Simulation summary

| Formula | Space group | System | Functional | Mean atomic volume [A^3/atom] | experiment |
|---|---|---|---|---|---|
| monoclinic CsLiWO4 | P2_1/c | - | DFT (r2SCAN) | 19 | - |
| tetragonal La4Pb | I4/m | - | r2SCAN+rVV10 | 33 | - |
| monoclinic Nb2Mo3O14 | Cm | - | r2SCAN+rVV10 | 13 | - |
| tetragonal PbTiO3 | P4mm | - | rev-vdW-DF2 | 13 | volume 12.68 Å³/atom (298 K, diffraction) |
| rhombohedral Tb2SnI2 | R-3m | - | vdW-DF3-opt2 | 34 | - |
| orthorhombic KTcO4 | Pnma | - | DFT (r2SCAN) | 17 | KTcO4 (I41/a): volume 16.99 Å³/atom (diffraction) |
| hexagonal BaPdZn | P6_3/mmc | - | DFT (r2SCAN) | 27 | - |
| cubic Tl3PS4 | I-43m | - | rev-vdW-DF2 | 27 | Tl3PS4 (Pnma): volume 26.53 Å³/atom (diffraction) |
| LaAg2 | Imma | - | r2SCAN+rVV10 | 24 | - |
| tetragonal Cu2BeSiSe4 | I-42m | - | DFT (r2SCAN) | 20 | - |
| rhombohedral Hf5Cd2Sn3B6 | R3m | - | DFT (r2SCAN) | 16 | - |
| Yb3Cu2Te4 | F-43m | - | r2SCAN+rVV10 | 27 | - |
| cubic Li2PtAl | F-43m | - | DFT-PBE | 14 | volume 13.47 Å³/atom (diffraction) |
| CaHBr | P4/nmm | - | DFT (r2SCAN) | 20 | volume 19.62 Å³/atom (diffraction) |
| Tb2HfAl9 | P4/mmm | - | DFT (r2SCAN) | 18 | - |
| tetragonal HfPdAg | I4mm | - | DFT (r2SCAN) | 18 | - |
| tetragonal CsFe2P2 | I4/mmm | without spin polarization | DFT-PBE | 21 | - |
| ZrSeS | P2/m | - | r2SCAN+rVV10 | 32 | - |
| hexagonal BaMgCu4 | P6/mmm | - | DFT-PBE | 20 | - |
| tetragonal ThSnF8 | P4bm | - | r2SCAN+rVV10 | 15 | - |
| orthorhombic SrTiO3 | Cmcm | - | r2SCAN+rVV10 | 12 | SrTiO3 (Pm-3m): volume 11.91 Å³/atom (diffraction) |
| rhombohedral PtTe | R-3m | - | r2SCAN+rVV10 | 24 | volume 22.65 Å³/atom (diffraction) |
| tetragonal BaIrIn | P4/nmm | - | DFT-PBE | 30 | - |
| Na3Ce2Th | P-3m1 | - | DFT (r2SCAN) | 34 | - |
| EuNiGe2 | Cmcm | - | DFT (r2SCAN) | 19 | - |
| tetragonal SrAl2S4 | I422 | - | DFT (r2SCAN) | 24 | - |
| CaNiO3 | P6322 | - | r2SCAN+U | 12 | - |
| rhombohedral Li3IrF6 | R3 | - | DFT (r2SCAN) | 10 | - |
| CaHg2F6 | I4/mmm | - | r2SCAN+rVV10 | 14 | - |
| rhombohedral K2HfI6 | R-3 | - | rev-vdW-DF2 | 41 | - |
| orthorhombic Pr4Zn2P2O5 | Cmce | - | DFT (r2SCAN) | 17 | - |
| melilite-type Sr2ZnGe2O7 | - | - | DFT (r2SCAN) | 15 | volume 14.75 Å³/atom (diffraction) |